DFT results

[HSE] rhombohedral HfBaTe₃ (#167): theoretical energy gap = 0.54 eV
[GGA-PBEsol] orthorhombic Al₂O₃ (alumina) (#36), under biaxial strain of +3% in the (001) plane: theoretical energy gap = 3.93 eV [experiment: unstrained Al2O3 (phase not stated): band gap = 9.0 eV (bulk)]
[HSE] cubic ordered Mg₀.₇₅Cd₀.₂₅Te (#215): theoretical energy gap = 2.70 eV [experiment: Mg0.75Cd0.25Te (alloy, F-43m): band gap = 2.8 eV (film)]
[PBEsol+DMFT] tetragonal PtFe₂Mn (#139) (remark: not the ground state): theoretical energy gap = 0.00 eV
[HSE12s] tetragonal Ta₂ZrWGe₂ (#107): theoretical energy gap = 0.00 eV
[r2SCAN+rVV10] galena (PbS) (Fm-3m): theoretical energy gap = 0.59 eV [experiment: band gap = 0.4 eV (298 K)]
[r²SCAN] tetragonal MgK₂GeTe₄ (#121): theoretical energy gap = 1.02 eV
[vdW-DF3-opt1] tetragonal ZnCd₃Mg₂Se₆ (#115): theoretical energy gap = 1.21 eV
[DD-r2SCANH] tetragonal AlHg₂AgS₄ (#121): theoretical energy gap = 1.75 eV
[GW (G0W0@HSE06)] YBS3 (C2/m): theoretical energy gap = 2.87 eV
[r2SCANh] hexagonal InScS₂ (#194), (0001) plane strained biaxially by -4.5%, remaining dimensions unchanged: theoretical energy gap = 0.98 eV
[HSE] hcp In (P63/mmc): theoretical energy gap = 0.00 eV [experiment: In (I4/mmm): band gap = 0 eV (a metal, no gap)]
[DD-RSH-CAM] tetragonal Sc₂Rb₂F₄Br₃Cl (#107), under biaxial strain of -1.5% in the (001) plane: theoretical energy gap = 7.81 eV
[B3PW91] trigonal NiSrSeO₆ (#149), at p = 4 GPa: theoretical energy gap = 3.38 eV
[HSE] Rb2PtF4Cl2 (I4/mmm), on the lattice of Cs2PtF4Cl2: theoretical energy gap = 3.62 eV
[GGA-PBEsol] orthorhombic Zn₄In₃MgCa₂ (#21): theoretical energy gap = 0.00 eV
[HSE] rhombohedral BaGeF₆ (barium hexafluorogermanate) (#148): theoretical energy gap = 8.69 eV
[HSE] Y2C3N6 (C2/m), -4.5% biaxial strain in the (001) plane, other dimensions held: theoretical energy gap = 3.45 eV
[HSE] orthorhombic Sc₃N₂S (#71): theoretical energy gap = 0.00 eV
[HSE] Ti2MoGe2 (C2/m): theoretical energy gap = 0.00 eV
[HSE] orthorhombic Sc₃Se₂S (#71): theoretical energy gap = 0.00 eV
[HSE] monoclinic ordered Mg₀.₅Cd₀.₂₅Zn₀.₂₅Te (#8): theoretical energy gap = 2.30 eV
[r²SCAN] cubic calcium metagermanate perovskite: theoretical energy gap = 1.71 eV
[HSE] rhombohedral ordered Mg₀.₅Zn₀.₅Te (#160), under biaxial strain of +0.75% in the (0001) plane: theoretical energy gap = 2.21 eV